We ran r²SCAN on N3VZr2 (C2/m, No. 12) and found that its density of states within about 0.4 eV of the Fermi level is 0.263 states/eV per atom and its largest spin moment on one atom is 2.039 μB.
We ran HSE03 on fluorite O2Pr (Fm-3m, No. 225) (at 8 GPa) and found that its calculated band gap is 0.00 eV. Experiment gives O2Pr (Fm-3m) at ambient pressure an optical gap of 2.0 eV (from O 2p to Pr 4f states, at an unstated temperature, by diffuse reflectance).
We ran PBE on Ge2W (I4/mmm, No. 139) (+4.5% shear strain between [100] and [001]) and found that its calculated band gap is 0.00 eV.
When B8CrMn (P2/m, No. 10) is calculated with LAK (remark: doubtful: it includes the strain energy of another functional's geometry), the formation energy is -0.12 eV per atom.
When Pb2CGe (Cm) is calculated with PBE (remark: doubtful: it includes the strain energy of another functional's geometry), the formation energy is 0.97 eV per atom.
When GeO4Zr (Cmmm, No. 65) is calculated with LDA, the transverse speed of sound in a polycrystal is 4.402 km/s and the elastic Debye temperature is 658.2 K.
We ran SevenNet-0 (machine-learned potential) on AuInO3 (C2/c) (remark: without LO-TO splitting) and found that its highest zone-center phonon is 538 cm⁻¹.
We ran EAM (force field) on Al2TiW (Pmmm, No. 47) (+4.5% shear strain between [001] and [010]) and found that its energy relative to the unstrained cell is 3.757 meV/atom and its shear stress is 1.533 GPa.
When Cu2GaO4Sc (C2/m, No. 12) is calculated with MACE-MPA-0 (machine-learned potential), the lowest optical phonon at the zone centre (negative if imaginary) is 86.12 cm⁻¹.
When InGa2AlO6 (R3) (+1.5% uniaxial strain along [1-100]) is calculated with PBEsol, the mean transverse strain is -0.467 %.
When In4Ga4As7Sb (Amm2) is calculated with PBEsol, the longest distance from Ga to its first shell of neighbours is 2.603 Å.
We ran PBE on θ-Al2O3 (C2/m, No. 12) (+1.5% biaxial strain in the (001) plane) and found that its volume is 9.9 Å³ per atom. Measurements on unstrained Al2O3 (C2/m) find a volume of 9.37 Å³/atom (diffraction).